Calculated properties

Calculations on NaS (Pm-3m) with revPBE yield a calculated band gap of 0.00 eV.
Calculations on CuAlAsBr (I212121, no. 24) ((001)-plane biaxial strain: +0.8%) with DFT (PBE) yield a lattice constant a of 5.955 Å, a lattice constant b of 6.157 Å, a lattice constant c of 11.36 Å, a density of 3.914 g/cm³, a mean distance to the nearest neighbour of 2.395 Å and a shortest distance from Al to its first shell of neighbours of 2.416 Å.
Calculations on K2PdC2 (P-3m1, no. 164) with DFT (PBEsol) (remark: without LO-TO splitting) yield a highest zone-center phonon frequency of 1828 cm-1. Experimentally, it has a highest zone-centre phonon of 1850 cm⁻¹ (powder, Raman).
With DFT (PBE), we obtain for a free-standing 2D crystal of ordered W0.5Mo0.5S2 (keeping the WMoSe4 lattice) an electron affinity of 4.76 eV.
With SevenNet-l3i5+D3(BJ) (machine-learned potential), we obtain for a free-standing 2D crystal of ZrNBr (isotropic in-plane strain of +2%) an energy relative to the unstrained cell of 9.105 meV/atom and a mean in-plane stress, positive in tension of 2.848 N/m.
With DFT (PBEsol), we obtain for C11b Hf2Cu a volume of 18.0 Å³/atom. When it is measured, the volume is 18.64 Å³/atom (diffraction).
Calculations on Hf7CN6 (R-3m, no. 166) ((0001)-plane biaxial strain: +1%) with r2SCAN meta-GGA yield a density of states within about 0.4 eV of the Fermi level of 0.278 states/eV per atom, an energy relative to the unstrained cell of 3.583 meV/atom and a mean in-plane stress, positive in tension of 4.983 GPa.
With PET-OMat-S (machine-learned potential), we obtain for BaPI (Cc, no. 9) ((010)-plane biaxial strain: +0.8%) an energy relative to the unstrained cell of 0.561 meV/atom and a mean in-plane stress, positive in tension of 0.310 GPa.
With PET-OMat-S (machine-learned potential), we obtain for Ti3TaNb4Ru8 (P4mm, no. 99) a shear modulus (Hill average) of 76.54 GPa, a Young's modulus (Hill average) of 205.4 GPa, an elastic constant C11 of 338.2 GPa, an elastic constant C12 of 142.0 GPa, an elastic constant C13 of 172.2 GPa and an elastic constant C33 of 296.4 GPa.
Calculations on Mg2GeSiO6 (Cc) (+1.2% biaxial strain in the (010) plane) with DFT (PBEsol) yield a lattice constant a of 9.629 Å, a lattice constant b of 8.823 Å, a lattice constant c of 5.148 Å, a density of 3.808 g/cm³, a mean distance to the nearest neighbour of 1.756 Å and a shortest distance from Mg to its first shell of neighbours of 2.014 Å.
Calculations on Sc2CuS3Se (P-6m2, no. 187) (uniaxial ε_[11-20] = +1.5%, ε⊥ = 0) with DFT-LDA yield a net magnetic moment of 0.00 μB/atom.
With PET-OMat-S (machine-learned potential), we obtain for InGaN2 (Cm) (+0.8% uniaxial strain along [100]) a volume of 13.9 Å³/atom.
With DFT (PBE), we obtain for K2PtC2 (P-3m1, no. 164) a volume of 24.6 Å³/atom.
With DFT (PBE), we obtain for a free-standing 2D crystal of Hf2ZrS6 (isotropic in-plane strain of +1%) a hole mass (harmonic mean over directions) of 0.254 m_e.
Calculations on W2CuAl5 (P4/mmm, no. 123) with DFT (PBE) yield a volume of 14.8 Å³/atom.
With r2SCAN meta-GGA, we obtain for Mg2AgPt (Fm-3m, no. 225) (external pressure of 8 GPa) a lowest optical phonon at the zone centre (negative if imaginary) of 111.3 cm⁻¹.